When Pb2BiSbSe5 (space group Cm) is calculated with SCAN, the volume is 30.4 Å3/atom. When Lu2NS (space group R3m) is calculated with r2SCAN, the volume is 16.3 Å3/atom. We ran HSE06 on NaRhF₆ (space group #148) and found that its volume is 13.9 Å3/atom. When ZnIn2SnN4 (space group I-4) is calculated with PET-OMAD-S+D3(BJ) (machine-learned potential), the volume is 14.2 Å3/atom. We ran HSE06 on ScSnTe (space group P4/nmm) (at 4 GPa) and found that its volume is 23.7 Å3/atom. We ran PET-OMat-S (machine-learned potential) on Al (aluminum) (space group #166) and found that its volume is 23.8 Å3/atom. In the lab, Al (Fm-3m) shows a volume of 16.41 Å³/atom (diffraction). We ran HISS on L10 MnPd (space group #123) (remark: not the ground state) and found that its volume is 15.8 Å3/atom. Measurements on it find a volume of 14.84 Å³/atom (diffraction). When ordered K₀.₅Rb₀.₅Au (space group #123) is calculated with PBEsol, the volume is 30.7 Å3/atom.